Compound & Symmetry & Case & Method & Remark & Result & expt. \\
\hline
zinc-blende GaP & F-43m & +2.4% biaxial strain in the (001) plane & MACE-MPA-0 (machine-learned potential) & without LO-TO splitting & top optical phonon 323 cm-1 & unstrained GaP (zinc blende, F-43m): highest zone-centre phonon 367.3 cm⁻¹ (300 K, Raman scattering) \\
BaHfGe2O7 & Imma, No. 74 & - & PBEsol & - & energy of formation -2.37 eV/atom & - \\
Ba2CaWS6 (barium calcium tungsten sulfide) & I4/m, No. 87 & - & PBEsol & doubtful: the gap is so narrow that the bands may be inverted & mean electron mass 0.39 m_e & - \\
SbP4TaO10 & Pc, No. 7 & - & PBE & - & bulk modulus 39 GPa & - \\
YSc4InN6 (yttrium scandium indium nitride) & C2/m, No. 12 & biaxially strained by +1.6% in the (001) plane & r2SCAN & - & lattice constant a 5.717 Å; lattice constant b 9.981 Å; lattice constant c 5.593 Å; density 5.167 g/cm³; mean distance to the nearest neighbour 2.259 Å; shortest distance from Y to its first shell of neighbours 2.325 Å & - \\
Zr2Al3C4 & P63/mmc & - & PBE & - & energy of formation -0.54 eV/atom & - \\
BaPdF4 (barium palladium fluoride) & I4/mcm, No. 140 & -2.25% (110) biaxial strain, out-of-plane dimension fixed & PBE & - & energy relative to the unstrained cell 8.860 meV/atom; mean in-plane stress, positive in tension -3.114 GPa & - \\
AlGa3N4 (aluminum gallium nitride) & Imm2, No. 44 & - & PBE+D3(BJ) & - & energy of formation -0.35 eV/atom & - \\
Zn6STe5 & P-4m2, No. 115 & - & r2SCAN & - & mean electron mass 0.13 m_e & - \\
ScBiO3 (scandium bismuth oxide) & Cc, No. 9 & biaxially strained by -2.4% in the (100) plane & PBEsol & - & energy relative to the unstrained cell 10.36 meV/atom; mean in-plane stress, positive in tension -4.996 GPa & - \\
LiNbP3O10H & C2, No. 5 & in the unit cell of LiVP3O10H & PBE & doubtful & density of states within about 0.4 eV of the Fermi level 0.442 states/eV per atom & - \\
orthorhombic LaTaO4 & - & shear strain of +1.5% between the [100] and [010] directions & r2SCAN & - & mean distance to the nearest neighbour 2.023 Å; shortest distance from La to its first shell of neighbours 2.382 Å; longest distance from La to its first shell of neighbours 2.970 Å & - \\